Calculated properties

compound & symmetry & expt. & method & remark & computed energy band gap [eV] \\
\hline
TlAl(CO$_{3}$)$_{2}$ & R$\bar{3}$, #148 & - & HSE06 & - & 5.36 \\
Tm$_{3}$InS$_{6}$ & Pnnm, #58 & - & HSE06 & 4f levels left out & 1.85 \\
KFe3Cl12 & R3c & - & r²SCAN+U+rVV10 & - & 0.00 \\
CrPd$_{7}$Cu$_{4}$ & C2/m, #12 & - & r²SCAN & - & 0.00 \\
Tl$_{2}$MnAcCl$_{8}$ & P$\bar{1}$, #2 & - & HSE06 & - & 1.76 \\
sodium antimony disulfide (NaSbS$_{2}$) & C2/m, #12 & NaSbS2 (C2/c): optical gap = 1.73 eV (at room temperature, by diffuse reflectance, on a powder) & HSE06 & - & 0.87 \\
C10H12ClN3O & P-1 & - & HSE06 & - & 4.13 \\
KBaUBr$_{6}$ & P$\bar{3}$1c, #163 & - & HSE06 & - & 3.20 \\
SrMg$_{2}$Pd$_{3}$ & P6/mmm, #191 & - & r²SCAN & - & 0.00 \\
C$_{10}$H$_{9}$ClN$_{4}$S & P$\bar{1}$, #2 & - & HSE06 & - & 3.02 \\
Sc2ZrNbO & P4/mmm & - & r²SCAN & - & 0.00 \\
Ba$_{2}$Pd$_{5}$Ga$_{4}$ & Fmmm, #69 & - & r²SCAN & - & 0.00 \\
CsNbS4 & C2/c & - & HSE06 & - & 1.68 \\
Tl5Sr3Br12 & P-62m & - & r²SCAN+rVV10 & - & 0.00 \\
ZnNb$_{6}$Te$_{8}$ & P$\bar{3}$, #147 & - & HSE06 & - & 0.00 \\
Bi$_{3}$SbS$_{6}$ & P2$_{1}$/m, #11 & - & HSE06 & - & 1.53 \\
HgTiTeO$_{6}$ & P$\bar{3}$1c, #163 & - & r²SCAN & - & 1.92 \\
Ca$_{3}$Ni$_{4}$Al$_{7}$ & C2/m, #12 & - & r²SCAN & - & 0.00 \\
LaCuSnTeSe$_{2}$ & Cmcm, #63 & - & HSE06 & - & 1.43 \\
Tl$_{2}$MnNp$_{2}$S$_{6}$ & C2/m, #12 & - & HSE06 & - & 2.00 \\
Na$_{2}$CaNpO$_{4}$ & P2/m, #10 & - & HSE06 & - & 3.07 \\
BaZrP2 & R-3m & - & HSE06 & - & 0.00 \\
tantala (Ta$_{2}$O$_{5}$) & Pbam, #55 & Ta2O5 (phase not stated): band gap = 3.85 eV (crystalline) & HSE06 & - & 4.59 \\
C12H15ClN2O2S & P-1 & - & HSE06 & - & 4.70 \\